DFT results

## RbZn<sub>2</sub>BO<sub>3</sub>Cl<sub>2</sub> (R32, No. 155), at 6 GPa
r2SCAN meta-GGA results
ΔV/V<sub>0</sub>: -17.92 %

## CdI2-type hafnium disulfide, +1% biaxial strain parallel to (0001)
rev-vdW-DF2 results
remark: without LO-TO splitting
ω<sub>max</sub>(Γ): 320 cm⁻¹
experiment: unstrained HfS2 (1T, P-3m1): highest zone-centre phonon 340.2 cm⁻¹ (300 K, Raman scattering)

## 3R-MoSSe, at 6 GPa
DFT-LDA results
volume per atom: 16.6 A^3/atom

## LaRu (P6<sub>3</sub>/mmc, No. 194)
HSE06 hybrid DFT results
elastic tensor component C<sub>33</sub>: 235.8 GPa
elastic tensor component C<sub>44</sub>: 17.87 GPa
Poisson's ratio from the Hill-averaged bulk and shear moduli: 0.369
aggregate compressional wave velocity V<sub>P</sub>: 4.017 km/s
transverse wave speed c<sub>T</sub> in a polycrystalline solid: 1.830 km/s
Debye temperature from elastic constants: 209.1 K